At the DFT (PBEsol) level, Cu-site Au in cubic perovskite KCuF3 (14.3% Au substitution) shows a lattice constant a of 4.052 Å, a mean distance from the doped site to its 6 nearest neighbours of 2.185 Å and a change in volume per atom of 4.374 %.
At the r2SCAN meta-GGA level, Ga3AlN4 [P-43m] shows a lattice constant a of 4.471 Å.
According to DFT-LDA, N-site O (site 5 of 6) in InGaN2 [P3m1, trigonal] (substitution level 1/18) has a lattice constant a of 3.316 Å, a lattice constant c of 16.44 Å, a mean distance from the doped site to its 4 nearest neighbours of 2.101 Å and a change in volume per atom of 0.376 %.
At the DFT-LDA level, Zr-site Ta in Hf2ZrTi2N5 [R3m, rhombohedral] (substitution level 1/4) shows a lattice constant a of 3.084 Å, a lattice constant c of 37.72 Å, a mean distance from the doped site to its 6 nearest neighbours of 2.193 Å and a change in volume per atom of -0.657 %.
At the DFT (PBE) level, Sn-site Al in SnGe3 [P63mc, hexagonal] (25% Al substitution) shows a lattice constant a of 4.184 Å, a lattice constant c of 13.85 Å, a mean distance from the doped site to its 4 nearest neighbours of 2.544 Å and a change in volume per atom of -2.400 %.
At the DFT (PBEsol) level, Mo4GaSe4S4 [Cm, monoclinic] shows a lattice constant a of 11.94 Å, a lattice constant b of 7.017 Å and a lattice constant c of 6.928 Å.
According to DFT (PBEsol), AgCuGa2Se4 [I-4, tetragonal] has a lattice constant a of 5.727 Å and a lattice constant c of 11.17 Å.
According to r2SCAN meta-GGA, Ge4SSe7 [C2] has a lattice constant a of 11.10 Å, a lattice constant b of 5.956 Å and a lattice constant c of 11.21 Å.
According to DFT-LDA, Nb substituting for Ta (6-fold site) in Ta2VN3 [P-6] (under -2.25% of biaxial strain in the (0001) plane, 16.7% Nb) has a lattice constant a of 4.943 Å, a lattice constant c of 2.831 Å, a mean distance from the doped site to its 6 nearest neighbours of 2.103 Å and a change in volume per atom of -0.064 %.
At the DFT (PBEsol) level, MgZnO2 [R3m, rhombohedral] shows a lattice constant a of 3.234 Å, a lattice constant c of 15.71 Å, a density of 4.260 g/cm³, a mean distance to the nearest neighbour of 1.969 Å and a shortest distance between two atoms of 1.965 Å.
According to DFT (PBE), I substituting for Se in MgZnSSe [Pmm2] (1 in 8) has a lattice constant a of 4.079 Å, a lattice constant b of 4.091 Å, a lattice constant c of 5.773 Å, a mean distance from the doped site to its 4 nearest neighbours of 2.905 Å and a change in volume per atom of 3.129 %.
At the r2SCAN meta-GGA level, Pd substituting for Cu (next to 2 Al, 5 Cu and 5 Ru) in Ru3Cu4Al3 [Pm] (25% Pd) shows a lattice constant a of 4.790 Å, a lattice constant b of 4.250 Å, a lattice constant c of 6.793 Å, a mean distance from the doped site to its 12 nearest neighbours of 2.677 Å and a change in volume per atom of 3.179 %.
At the DFT (PBEsol) level, CePd2Ga2 [P4/nmm, tetragonal] shows a lattice constant a of 4.202 Å, a lattice constant c of 10.44 Å, a density of 8.872 g/cm³, a mean distance to the nearest neighbour of 2.626 Å and a shortest distance between two atoms of 2.456 Å. In experiments on CePd2Ga2 (P4/nmm), a = 4.425, c = 9.845 Å (polycrystal, 295 K, powder XRD).
At the DFT (PBEsol) level, SnSi2 [Cm] shows a lattice constant a of 15.19 Å, a lattice constant b of 4.083 Å and a lattice constant c of 9.780 Å.
At the DFT (PBEsol) level, a (11-20) surface slab of BaSi2 (thickness t ≈ 10 Å) shows a lattice constant a of 5.013 Å, a lattice constant b of 7.088 Å, a mean distance to the nearest neighbour of 2.723 Å and a height between the outermost atoms of 8.749 Å.
At the DFT (PBEsol) level, MnZnS2 [P3m1, trigonal] (remark: not the ground state) shows a lattice constant a of 3.848 Å and a lattice constant c of 6.321 Å.
According to DFT (PBE), GeSi2N4 [R3m, rhombohedral] has a lattice constant a of 5.620 Å, a lattice constant c of 13.84 Å, a density of 4.864 g/cm³, a mean distance to the nearest neighbour of 1.859 Å and a mean distance from Si to its 4 nearest neighbours of 1.876 Å.
At the DFT (PBEsol) level, Ge3Si3N8 [Pm, monoclinic] shows a lattice constant a of 7.813 Å, a lattice constant b of 2.994 Å, a lattice constant c of 7.844 Å, a density of 4.316 g/cm³, a mean distance to the nearest neighbour of 1.762 Å and a β of the conventional cell of 119.7 °.
At the DFT (PBE) level, P-site Se (site 1 of 4) in In4GaP4As [Cm, monoclinic] (substitution level 1/12) shows a lattice constant a of 7.325 Å, a lattice constant b of 4.219 Å, a lattice constant c of 17.30 Å, a mean distance from the doped site to its 4 nearest neighbours of 2.750 Å and a change in volume per atom of 2.052 %.
According to DFT (PBEsol), CsCl-type FeTi has a lattice constant a of 2.913 Å, a density of 6.969 g/cm³, a mean distance to the nearest neighbour of 2.523 Å and a mean distance from Fe to its 8 nearest neighbours of 2.523 Å. When it is measured, a = 2.978 Å (B2 (CsCl type), composition approximately 50 at.% Fe) and the density is 6.5 g/cm³ (CsCl type).
At the DFT (PBE) level, CdHgBe3Se5 [Imm2] shows a lattice constant a of 3.873 Å, a lattice constant b of 3.874 Å and a lattice constant c of 29.09 Å.
At the DFT (PBE) level, Ti-site vanadium (site 1 of 2) in HfZrTi2O8 [Pmm2, orthorhombic] (substitution level 1/4) shows a lattice constant a of 3.880 Å, a lattice constant b of 3.935 Å, a lattice constant c of 10.21 Å, a mean distance from the doped site to its 6 nearest neighbours of 1.963 Å and a change in volume per atom of -0.530 %.
At the DFT (PBE) level, 2-MnP4 shows a lattice constant a of 5.121 Å, a lattice constant b of 5.847 Å and a lattice constant c of 5.877 Å. When it is measured, a = 5.861, b = 5.104, c = 5.836 Å (diffraction, on the paper's own axes).
At the DFT (PBE) level, a sheet of HfTiSe4 shows a lattice constant a of 3.661 Å, a lattice constant b of 6.340 Å, a mean distance to the nearest neighbour of 2.604 Å, a height between the outermost atoms of 3.166 Å and a mean distance from Se to its 3 nearest neighbours of 2.628 Å.